DFT results

We ran PET-OMat-S (machine-learned potential) on Al1 Ga1 Mg4 Pd2 (P-6m2) and found that its bulk modulus is 75 GPa.
We ran MACE-MPA-0 (machine-learned potential) on Cu1 N2 O8 Sr2 (C2/m) and found that its formation energy is -1.23 eV per atom.
We ran DFT (r2SCAN) on Ag2 Ga1 In1 O4 (P-31m) and found that its median energy of the optical transitions is 5.549 eV and its energy relative to the P-3m1 order is -29.16 meV/atom.
When Ca3Al2S5Se (R3) is calculated with hybrid DFT (HSE06), the volume is 25.6 Å³ per atom.
When Pt1 Se6 Sn1 Ti1 (P-31m) is calculated with rev-vdW-DF2, the formation energy is -0.60 eV per atom.
When Na2In2S3Te (C2) is calculated with PET-OMat-S (machine-learned potential), the lowest optical phonon at the zone centre (negative if imaginary) is 53.48 cm⁻¹.
We ran SevenNet-0 (machine-learned potential) on Y2O3 (Pbcn) and found that its volume is 14.5 Å³ per atom. In the lab, Y2O3 (Ia-3) shows a volume of 14.81 Å³/atom (diffraction).
When Li4CuBr5 (R3m) is calculated with DFT (r2SCAN), the theoretical smallest direct gap is 2.054 eV.
When V5Ge (Cmmm) (+1.5% biaxial strain in the (100) plane) is calculated with DFT (r2SCAN), the theoretical band gap is 0.00 eV.
When Al2 Co3 Se6 (R3) is calculated with AM05, the density of states within about 0.4 eV of the Fermi level is 1.067 states/eV per atom, the spin polarisation near the Fermi level is -55.63 % and the largest spin moment on one atom is 2.117 μB.
We ran SevenNet-0 (machine-learned potential) on Ga1 In1 Mg1 O4 (R3m) and found that its volume is 12.0 Å³ per atom.
When Nb1 Pt14 Ta1 (P-1) is calculated with hybrid DFT (HSE06), the density of states within about 0.4 eV of the Fermi level is 0.532 states/eV per atom.
We ran DFT (r2SCAN) on InGeP (R3m) and found that its formation energy is 0.08 eV per atom.
We ran LAK on Al1 Cu4 (R-3m) (+3.6% shear strain between [0001] and [11-20]) and found that its density of states within about 0.2 eV of the Fermi level is 0.302 states/eV per atom.
We ran HSE03+SOC on Au3 In2 Ni4 (C2/m) (-2% biaxial strain in the (001) plane) and found that its density of states within about 0.2 eV of the Fermi level is 0.307 states/eV per atom.
When TaV3Cu4 (Pmm2) is calculated with MS0, the volume is 12.9 Å³ per atom.